{"compound": "Rb4PCl", "space_group": "P-6m2", "method": "PW91", "average volume per atom [Å3/atom]": 37.3}
{"compound": "NiCo₃Si₈", "space_group": "Pmmm", "method": "GFN1-xTB (tight binding)", "average volume per atom [Å3/atom]": 13.9}
{"compound": "NaH₄N₃C₃O₄", "space_group": "P1̄", "system": "ε_[001] = -2%, uniaxial", "method": "PET-MAD-S 1.6+D3(BJ) (machine-learned potential)", "average volume per atom [Å3/atom]": 9.5, "measured": "unstrained NaH4N3C3O4 (P-1): volume = 9.97 Å³/atom (296 K, diffraction)"}
{"compound": "Hg₂SnCdTe₄", "space_group": "Pmmm", "method": "PBEsol", "average volume per atom [Å3/atom]": 27.9}
{"compound": "cubic aluminum monophosphide", "system": "at 3 gigapascals", "method": "GFN1-xTB (tight binding)", "average volume per atom [Å3/atom]": 20.7}
{"compound": "VW3MoC4N", "space_group": "Cm", "system": "+0.75% uniaxial strain along [100]", "method": "PBEsol", "average volume per atom [Å3/atom]": 10.0}
{"compound": "BST 50/50", "space_group": "P4/mmm", "system": "ε_[100] = +1.2%, uniaxial", "method": "PET-OMAD-S (machine-learned potential)", "average volume per atom [Å3/atom]": 12.2}
{"compound": "Ru₅Nb₂Ta₂Ti", "space_group": "P4/mmm", "system": "at 5 gigapascals", "method": "r²SCAN", "average volume per atom [Å3/atom]": 15.3}
{"compound": "Nb2VN3", "space_group": "C2/m", "method": "r²SCAN", "average volume per atom [Å3/atom]": 10.0}
{"compound": "alpha-quartz silicon(IV) oxide", "method": "PBEsol", "average volume per atom [Å3/atom]": 12.9, "measured": "volume = 12.56 Å³/atom (diffraction)"}
{"compound": "W2SSe3", "space_group": "P3m1", "system": "+0.5% uniaxial strain along [1-100]", "method": "PBE+D3(BJ)", "average volume per atom [Å3/atom]": 19.2}
{"compound": "VSiC₂", "space_group": "P3m1", "method": "PET-OMat-S (machine-learned potential)", "average volume per atom [Å3/atom]": 11.1}